{"formula": "LiTa3O8", "sg": "P21/c", "xc": "HSE06 hybrid DFT", "electron effective mass [mₑ]": 1.83}
{"formula": "CO2", "sg": "Pa-3", "case": "at 1.5 GPa", "xc": "rVV10", "electron effective mass [mₑ]": 0.72}
{"formula": "1T-PtS2", "sg": "P-3m1, no. 164", "xc": "r2SCAN meta-GGA", "electron effective mass [mₑ]": 0.31}
{"formula": "ordered In0.875Ga0.125Se0.5S0.5", "sg": "P3m1, no. 156", "case": "+1.5% uniaxial strain along [0001]", "xc": "r2SCAN+D3(BJ)", "electron effective mass [mₑ]": 0.20}
{"formula": "Mg6SSeTe4", "sg": "P3m1", "xc": "mBEEF", "electron effective mass [mₑ]": 0.32}
{"formula": "InScTeS5", "sg": "P1, no. 1", "xc": "MS1", "electron effective mass [mₑ]": 1.09}
{"formula": "ordered Si0.5Ge0.5S2", "sg": "I-4, no. 82", "case": "-3% biaxial strain in the (100) plane, other dimensions held", "xc": "HSE06 hybrid DFT", "electron effective mass [mₑ]": 0.84}
{"formula": "AuS2Cl", "sg": "C222_1, no. 20", "case": "-0.5% uniaxial strain along [100]", "xc": "TASK", "electron effective mass [mₑ]": 0.71}
{"formula": "C4H8N2O3", "sg": "P2_1, no. 4", "case": "at 2 GPa", "xc": "vdW-DF3-opt1", "electron effective mass [mₑ]": 2.72}
{"formula": "C6H8N3O5Re", "sg": "P-1, no. 2", "xc": "r2SCAN+rVV10", "remark": "doubtful", "electron effective mass [mₑ]": 6.98}
{"formula": "delafossite CuInO2", "sg": "R-3m", "xc": "HLE16", "electron effective mass [mₑ]": 0.41}
{"formula": "LiGa3As2Se2", "sg": "P-4m2", "xc": "DFT (PBEsol)", "electron effective mass [mₑ]": 0.08}
{"formula": "8H-SiC", "sg": "P63mc", "case": "-0.8% biaxial strain in the (11-20) plane", "experiment": "unstrained SiC (6H, P63mc): electron mass 0.69 m_e", "xc": "r2SCAN meta-GGA", "electron effective mass [mₑ]": 0.37}
{"formula": "Zn2OCl2", "sg": "Fddd, no. 70", "case": "+1.5% uniaxial strain along [001], other dimensions held", "xc": "DFT (PBEsol)", "electron effective mass [mₑ]": 0.30}
{"formula": "C6H4Br2S", "sg": "P2_1/c, no. 14", "case": "at 1.5 GPa", "xc": "HSE06+D3", "remark": "doubtful", "electron effective mass [mₑ]": 3.11}
{"formula": "ZrTlAg3S4", "sg": "P-43m, no. 215", "xc": "WC", "electron effective mass [mₑ]": 0.50}
{"formula": "Zr2N2O", "sg": "I4/mmm, no. 139", "case": "+3% biaxial strain in the (100) plane", "xc": "DFT (PBEsol)", "remark": "doubtful", "electron effective mass [mₑ]": 0.36}
{"formula": "C7H8O2Te", "sg": "P-1, no. 2", "xc": "r2SCAN+D3(BJ)", "electron effective mass [mₑ]": 2.28}
{"formula": "ZnCu2Pb2O2S2", "sg": "I4/mmm, no. 139", "xc": "DFT (PBEsol)", "electron effective mass [mₑ]": 0.49}
{"formula": "B6As5Sb", "sg": "Cm, no. 8", "case": "+1% biaxial strain in the (001) plane", "xc": "SCAN+rVV10", "electron effective mass [mₑ]": 0.29}
{"formula": "AcLi3As2", "sg": "P-3m1, no. 164", "xc": "HSE12", "electron effective mass [mₑ]": 0.31}
{"formula": "PbHg3S2Se2", "sg": "Cmm2, no. 35", "xc": "MS2", "electron effective mass [mₑ]": 0.36}
{"formula": "CuAu-ordered InGaP2", "sg": "P-4m2", "case": "+1.2% biaxial strain in the (001) plane", "experiment": "InGaP2 (alloy, F-43m): electron mass 0.092 m_e (film, optically detected cyclotron resonance)", "xc": "DFT-LDA", "electron effective mass [mₑ]": 0.06}
{"formula": "Na2ThAs2", "sg": "P-3m1", "xc": "DFT (PBEsol)", "electron effective mass [mₑ]": 0.52}